DFT results

| Crystal | Space group | Method | Atomic volume [Å³ per atom] | measured |
|---|---|---|---|---|
| L12 TiZn3 | Pm-3m | DFT (PBEsol) | 14 | volume 15.20 Å³/atom (diffraction) |